Simulation summary

Within PBE0, tetragonal ordered Mg2Si0.5Ge0.5 in P4/mmm, #123 is found to have a theoretical maximum bandgap in the neighbourhood of the Fermi energy of 1.109 eV and a theoretical E_LUMO − E_HOMO of 1.109 eV.

An O dopant on a Cl site (site 2 of 4) in triclinic SbI3Cl8 in P-1, #2 (substitution level 1/24) was studied in PBE+D3(BJ), where its theoretical maximum bandgap in the neighbourhood of the Fermi energy equals 0.474 eV and its theoretical E_LUMO − E_HOMO equals 0.352 eV.

N substituting for O in stishovite (SiO2) in P42/mnm (1 in 16) was studied in PBE+D3(BJ), where its theoretical maximum bandgap in the neighbourhood of the Fermi energy equals 4.207 eV and its theoretical E_LUMO − E_HOMO equals 0.836 eV. In experiments on undoped SiO2 (P42/mnm), the optical gap is 8.75 eV (single crystal, 290 K, optical absorption threshold).

A Re dopant on a Mo site in trigonal MoSSe in P-3m1, #164 (ε_biaxial = -3%, strain plane (0001) in the ordered-cell basis, doping level 1/8) was studied in PBE+D3(BJ), where its theoretical maximum bandgap in the neighbourhood of the Fermi energy equals 0.489 eV and its theoretical E_LUMO − E_HOMO equals 0.000 eV. Experimentally, MoSSe (P3m1) has an optical gap of 1.68 eV (film, 1 layer, photoluminescence).

A neutral Te antisite on the Hg site in monoclinic ordered Mg0.5Cd0.25Hg0.25Te in Pm, #6 (32-atom host supercell) was studied in WC, where its theoretical maximum bandgap in the neighbourhood of the Fermi energy equals 0.729 eV and its theoretical E_LUMO − E_HOMO equals 0.729 eV.

Within PBE, Sr substituting for Rb (site 1 of 2) in Rb2CaSnCl6 in R3 (1 in 6) is found to have a theoretical maximum bandgap in the neighbourhood of the Fermi energy of 2.006 eV and a theoretical E_LUMO − E_HOMO of 1.091 eV.

A neutral vacant O site (site 7 of 10) in monoclinic ordered MgAl0.5In0.5PO5 in P21, #4 (32-atom host supercell) was studied in PBEsol, where its theoretical maximum bandgap in the neighbourhood of the Fermi energy equals 2.693 eV and its theoretical E_LUMO − E_HOMO equals 2.693 eV.

Within PBE0+D3(BJ)-ATM, a neutral Ga antisite on the Sc site (site 2 of 2) in monoclinic ordered ScIn0.5Ga0.5O3 in Cm, #8 (30-atom host supercell) is found to have a theoretical maximum bandgap in the neighbourhood of the Fermi energy of 5.265 eV and a theoretical E_LUMO − E_HOMO of 5.265 eV.

monoclinic BaSiN2 in P21/c, #14 was studied in RPBE, where its theoretical maximum bandgap in the neighbourhood of the Fermi energy equals 3.018 eV and its theoretical E_LUMO − E_HOMO equals 3.018 eV. In experiments on BaSiN2 (Cmce), the optical gap is 4.1 eV (roughly, at an unstated temperature).

Within HSE06, trigonal In2GaPAs2 in P3m1, #156 is found to have a theoretical maximum bandgap in the neighbourhood of the Fermi energy of 0.535 eV and a theoretical E_LUMO − E_HOMO of 0.535 eV.

CdZnS2 in P3m1 was studied in HSE06@PBE, where its theoretical maximum bandgap in the neighbourhood of the Fermi energy equals 2.391 eV and its theoretical E_LUMO − E_HOMO equals 2.391 eV.

A Te dopant on an As site in monoclinic ordered KMgSb0.5As0.5 in C2/c, #15 (substitution level 1/4) was studied in LAK, where its theoretical maximum bandgap in the neighbourhood of the Fermi energy equals 1.892 eV and its theoretical E_LUMO − E_HOMO equals 0.000 eV.

Within LDA, rhombohedral ordered CuIn0.5Al0.5O2 in R-3m, #166 is found to have a theoretical maximum bandgap in the neighbourhood of the Fermi energy of 0.567 eV and a theoretical E_LUMO − E_HOMO of 0.567 eV.

monoclinic ordered W0.5Mo0.5S0.75Se1.25 in Pm, #6 was studied in rev-vdW-DF2, where its theoretical maximum bandgap in the neighbourhood of the Fermi energy equals 0.739 eV and its theoretical E_LUMO − E_HOMO equals 0.739 eV.

A neutral Sn interstitial in Ba2ZrSnO6 in P4/mmm (30-atom cell) was studied in PBE, where its theoretical maximum bandgap in the neighbourhood of the Fermi energy equals 2.027 eV and its theoretical E_LUMO − E_HOMO equals 0.158 eV. Experiment gives undoped BaZr0.5Sn0.5O3 (alloy, Pm-3m) a band gap of 4.2 eV (UV-vis diffuse reflectance at room temperature).

A neutral K antisite on the Cs site in tetragonal ordered Cs0.5K0.5HF2 in I422, #97 (biaxially strained by -1.5% in the (001) plane, cell of 32 atoms) was studied in RPBE, where its theoretical maximum bandgap in the neighbourhood of the Fermi energy equals 7.026 eV and its theoretical E_LUMO − E_HOMO equals 7.026 eV.